Computed values

crystal; space group; system; lab value; theory; volume per atom [Å3/atom]
orthorhombic Na2HgBrCl3; #38; -; -; PET-OMAD-S+D3(BJ) (machine-learned potential); 24.0
3C-silicon carbide; #216; +1.5% biaxial strain in the (111) plane; unstrained SiC (F-43m): volume 10.35 Å³/atom (diffraction); WC; 10.7
Ba4BiCl5; Immm; -; -; DFT-r2SCAN; 38.7
orthorhombic Ta2PtPd; #65; -; -; BLYP; 17.2
hexagonal MgZrAu2Si2; #187; -; -; r²SCAN+D3(BJ)-ATM; 17.3
rhombohedral Mg2AuN; #166; -; -; WC; 14.6
tetragonal ZnS (zinc sulfide); #136; -; ZnS (4-layer polytype, P63mc): volume 19.81 Å³/atom (diffraction); vdW-DF3-opt2; 20.6
triclinic Mg6SO3Se2; #1; at 3 GPa; -; DFT-r2SCAN; 15.4
orthorhombic Rb3I2Cl; #63; -; -; DFT-PBEsol; 43.8
tetragonal AuPt2Zn; #119; -; -; DFT-r2SCAN; 15.4
cubic CaMgIn2; #225; -; -; MS0; 25.3
tetragonal Cs4RbAgO2Te; #123; -; -; MACE-MPA-0 (machine-learned potential); 38.9